Computed values

Task: estimate the PBEsol result for CaPt2GaPb in P4/nmm (-2.4% biaxial strain in the (001) plane).
Answer: volume per atom 20.3 Å³ per atom

Task: estimate the HSE06+D3 result for PtS3Se3Sn2 in P3m1 (under uniaxial strain of -1% in the [1-100] direction).
Answer: volume per atom 23.1 Å³ per atom

Q: What does MACE-MPA-0 (machine-learned potential) give for MoSi4C5 in R3m?
A: The volume per atom is 10.9 Å³ per atom.

Task: estimate the MACE-MPA-0 (machine-learned potential) result for Ba2FeO6Pt in Fm-3m (biaxial ε∥ = -0.8%, (110) plane).
Answer: volume per atom 13.3 Å³ per atom

Task: estimate the MACE-MPA-0 (machine-learned potential) result for AgIr7 in Fm-3m.
Answer: volume per atom 14.6 Å³ per atom

Task: estimate the PBEsol result for V4FeZn in P4/mmm.
Answer: volume per atom 12.5 Å³ per atom

Q: What does PET-OMat-S (machine-learned potential) give for CoGdPbSi2 in Fmm2?
A: The volume per atom is 19.2 Å³ per atom.

Q: What does WC give for I4RbTl3 in Cmmm?
A: The volume per atom is 42.4 Å³ per atom.

Q: What does HSE06 give for As2Ba3In2P2 in Cm?
A: The volume per atom is 31.1 Å³ per atom.

Q: What does r²SCAN+D3(BJ) give for C16H22Br6F2N2Si in P-1?
A: The volume per atom is 11.8 Å³ per atom.

Task: estimate the MS-B86bl result for InMnTi2 in P4/mmm (at 8 GPa).
Answer: volume per atom 15.2 Å³ per atom

Q: What does PBEsol give for manganese orthotellurate in R-3?
A: The volume per atom is 12.1 Å³ per atom.
In experiments on it, the volume is 12.11 Å³/atom (293 K, diffraction).